Calculated properties

Crystal & Space group & Case & Method & Remark & Result & experiment \\
\hline
VOF$_2$ & Imm2 & spins up-up-down-down & LDA & - & largest single-site spin moment (m$_{max}$) 0.996 μ_B; ΔE vs. the state converged from a ferromagnetic initial guess -0.509 meV per V atom & - \\
bismuth tin oxide Bi$_4$Sn$_3$O$_{12}$ & I4/mmm & - & HSE06+D3(BJ) & - & computed minimum vertical band gap 3.546 eV & - \\
titanium nickel germanide TiNiGe & P$\bar{6}$m2 & - & LDA & - & computed band-gap energy 0.0 eV & - \\
Fe$_3$Zn intermetallic & I4/mmm & - & optPBE-vdW & - & electronic DOS in a window of about ±0.2 eV centered on the Fermi energy 0.717 states/eV per atom; mean carrier speed at the Fermi energy 3.300 10⁵ m/s; DOS spin polarization near E$_F$ -42.62 %; largest single-site spin moment (m$_{max}$) 2.409 μ_B; energy per atom referenced to the Fm$\bar{3}$m structure -18.82 meV per atom & - \\
TeO$_2$ & P4$_2$/mbc & - & GAM & - & onset energy of strong light absorption (abs. coeff. 10/μm) 3.755 eV; reflectivity at 589 nm 16.18 %; 589 nm refractive index 2.345; imaginary part of the refractive index at 589 nm 0.000; 193 nm refractive index 1.802; imaginary part of the refractive index at 193 nm 1.583 & TeO2 (phase not stated): refractive index = 2.26 (single crystal, at 630 nm, anomalous Bragg diffraction geometry) \\
ordered YAl$_{0.5}$In$_{0.5}$N$_2$ & Cmmm & - & r2SCAN & - & harmonic average of the effective mass of holes over crystal directions 0.507 mₑ & - \\
Ba2AgLiTe2F2 & P-4m2 & +6.75% shear strain between [001] and [100] & mBEEF & - & computed band-gap energy 2.5 eV & - \\
Ta$_2$Ti$_3$ intermetallic & C2/m & - & MACE-MPA-0 (machine-learned potential) & doubtful: it relaxed to a cell whose proportions differ from the given one's by over 8% & Voigt–Reuss–Hill shear modulus 27.70 GPa; aggregate Young's modulus Y (VRH) 77.62 GPa; ν (Hill average) 0.401; longitudinal sound speed in the polycrystalline material 4.193 km s⁻¹; transverse elastic wave velocity in the polycrystal 1.703 km s⁻¹; θ$_D$^el 220.8 K & - \\
C8H18N2S4 & C2/m & - & r²SCAN+rVV10 & - & harmonic average of the effective mass of holes over crystal directions 2.641 mₑ & - \\
Cd$_2$NF & I4$_1$/amd & - & PBEsol & - & computed band-gap energy 0.0 eV & Cd2NF (alloy, Fm-3m): optical gap = 2.48 eV (298 K, UV-vis diffuse reflectance) \\
titanium vanadium oxide Ti$_3$VO$_8$ & Immm & -1.5% biaxial strain in the (100) plane & HSE06 & - & largest single-site spin moment (m$_{max}$) 0.985 μ_B & - \\
Cs$_2$FeSe$_2$O$_6$ & R$\bar{3}$m & - & MACE-MPA-0 (machine-learned potential) & - & mean atomic volume 19 Å^3/atom & - \\
manganese cobalt boride Mn$_2$Co$_{21}$B$_6$ & Fm$\bar{3}$m & at 3 GPa & r2SCAN & - & a-axis lattice constant 10.37 Å; crystal density 8.422 g/cm^3; mean nearest-neighbour (NN) spacing 2.101 Å; minimum first-shell coordination distance d$_{min}$ of Mn 2.382 Å; distance from Mn to its farthest first-shell neighbor 2.382 Å; relative change in volume ΔV/V$_0$ -1.350 % & - \\
Ru$_3$AgCo$_3$ intermetallic & R3m & - & PET-OMat-S (machine-learned potential) & without LO-TO splitting & ω$_{max}$(Γ) 257 cm⁻¹ & - \\
potassium iron hafnium oxide KFeHf$_2$O$_6$ & Amm2 & - & r²SCAN+rVV10 & not the ground state & net magnetization 0.5 μB/atom & - \\
Nb$_3$Si$_5$C$_8$ & P3m1 & +2.4% uniaxial strain along [1-100], other dimensions held & PBEsol & - & electronic DOS in a window of about ±0.4 eV centered on the Fermi energy 0.346 states/eV per atom; strain energy 7.401 meV per atom; uniaxial stress (tension positive) 9.017 GPa & - \\
cesium potassium vanadium chloride Cs$_2$KVCl$_6$ & Fm$\bar{3}$m & - & r2SCAN & - & mean atomic volume 31 Å^3/atom & - \\
Bi6Se4S2Te3 & Cm & - & HSE06+D3 & - & mean atomic volume 30 Å^3/atom & - \\
CuAl$_3$P$_2$S$_2$ & P$\bar{4}$m2 & - & PBEsol+U+SOC & - & mean atomic volume 19 Å^3/atom & - \\
chromium nickel fluoride CrNiF$_6$ & R$\bar{3}$ & - & WC & doubtful: it includes the strain energy of another functional's geometry & E$_{form}$ -2.1 eV per atom & - \\
strontium cadmium copper arsenide SrCdCu$_2$As$_2$ & P$\bar{3}$m1 & - & WC & - & electronic DOS in a window of about ±0.2 eV centered on the Fermi energy 0.155 states/eV per atom & - \\
Ti$_2$Co$_3$Ga intermetallic & R$\bar{3}$m & - & PBEsol & - & mean atomic volume 12 Å^3/atom & - \\
Cd$_3$Zn$_3$SeTe$_5$ & P3m1 & - & r²SCAN+rVV10 & - & harmonic average of the effective mass of holes over crystal directions 0.279 mₑ & - \\
Cd$_3$SnS$_3$Te & Amm2 & - & OFR2 & - & electronic DOS in a window of about ±0.2 eV centered on the Fermi energy 0.132 states/eV per atom & - \\